Computed values

[r2SCAN+rVV10] SrLa3Sb4Te4 [P4mm]: V/N = 31.4 Å³/atom
[r2SCAN+rVV10] LiBiCl4 [I41/a]: V/N = 23.4 Å³/atom
[r2SCAN meta-GGA] BaBeGe [P63/mmc]: V/N = 24.9 Å³/atom
[r2SCAN meta-GGA] Li3MgGeP3 [P21/m], no spin: V/N = 18.6 Å³/atom
[r2SCAN+U] Ra2FeWO6 [I4/mmm]: V/N = 14.3 Å³/atom
[HSE06+D3] GeSe3 [Pbcm]: V/N = 26.7 Å³/atom
[r2SCAN meta-GGA] Ba3Ga2Ge2 [Immm]: V/N = 31.2 Å³/atom
[HSE06 hybrid DFT] vanadium(II) fluoride (VF2) [Pbcn]: V/N = 12.3 Å³/atom [experiment: VF2 (P42/mnm): volume 12.44 Å³/atom (diffraction)]
[r2SCAN+rVV10] Ag3AuGa4Te8 [P1]: V/N = 30.0 Å³/atom
[r2SCAN meta-GGA] MoReB [Fmmm]: V/N = 11.8 Å³/atom
[r2SCAN meta-GGA] ScHf3N4 [Pm-3m]: V/N = 11.5 Å³/atom
[r2SCAN+rVV10] Nb3TeBr4Cl3 [P3m1]: V/N = 26.2 Å³/atom